DFT results

optB88-vdW predicts that potassium iron trifluoride [#123] has a N(E) within ~0.4 eV of EF of 0.688 states/eV per atom and a maximum site-projected spin moment of 3.618 μB. Experiment gives KFeF3 (perovskite, Pm-3m) an ordered moment of 4.4 μB (for Fe, neutron diffraction).
DFT-PBEsol predicts that moissanite-6H (silicon carbide) (initial space group P63mc) has a transverse wave speed cT in a polycrystalline solid of 7.594 km s⁻¹ and a θD from the mean sound velocity of 1141 K. In experiments on it, the Debye temperature is 1200 K (6H, 300 K). In experiments on SiC (phase not stated), the transverse speed of sound is 7.27 km/s.
DFT-PBEsol predicts that low-temperature monoclinic BaBiO3 [P21/c] has a N(E) within ~0.4 eV of EF of 0.105 states/eV per atom.
PBE+SOC gives NiSi [F-43m] (at 12 GPa) a N(E) within ~0.2 eV of EF of 0.452 states/eV per atom and a ⟨vF⟩ of 8.806 10⁵ m/s.
DFT-r2SCAN predicts that InGa3Al2N6 [#8] (+2% isotropic strain within the (001) plane) has a lattice parameter a of 17.14 angstrom, a lattice parameter b of 3.272 angstrom, a cell length c of 5.151 angstrom, a crystallographic density Dx of 5.311 g cm⁻³, an average nearest-neighbour interatomic distance of 1.941 angstrom and a min. Ga–1NN distance of 1.922 angstrom.
DFT-r2SCAN predicts that indium(III) arsenate [#65] has an electron effective mass m* of 0.20 m₀.
DFT-PBE gives LiPd2FeO4 [#12] (+3% isotropic strain within the (010) plane) a distance from oxygen to the furthest atom in its first coordination sphere of 2.070 angstrom and an εzz (z normal to the (010) plane) of -1.791 %.
DFT (LDA) gives PdNiSi2 [#99] a N(E) within ~0.2 eV of EF of 0.274 states/eV per atom and a ⟨vF⟩ of 6.543 10⁵ m/s.
DFT-PBEsol predicts that anatase-type zirconium oxide has an εs of 16. As measured, ZrO2 (phase not stated) has a static permittivity of 25.
DFT-PBEsol predicts that defect chalcopyrite zinc indium selenide (+1.5% isotropic strain within the (001) plane) has a computed minimum direct band gap of 0.958 eV. Experiment gives unstrained ZnIn2Se4 (thiogallate, I-4) a smallest direct gap of 1.82 eV (300 K, optical).
DFT-PBEsol predicts that ordered Zr0.75Hf0.25 [#221] has a compression modulus of 100 GPa.
DFT-PBEsol predicts that AlBN2 [#26] (remark: without LO-TO splitting) has a maximum zone-center phonon frequency (no LO-TO splitting) of 1008 cm⁻¹.
revPBE predicts that BaSr2Zn3O6 [#5] has a computed band-gap energy of 2.2 eV.
SevenNet-0 (machine-learned potential) gives GeBiSbSe4 [I-4m2] a lowest Γ-point phonon frequency excluding acoustic modes (imaginary reported as negative) of -123.7 cm⁻¹.
BLYP predicts that InGaO3 [#148] (+0.5% isotropic strain within the (0001) plane) has a computed minimum direct band gap of 1.871 eV. Measurements on unstrained InGaO3 (β-Ga2O3 type, C2/m) find a band gap of 3.3 eV (approximate).
GFN1-xTB (tight binding) predicts that Bi4Se3 [#166] has an average volume per atom of 27 Å³ per atom. When it is measured, the volume is 30.08 Å³/atom (diffraction).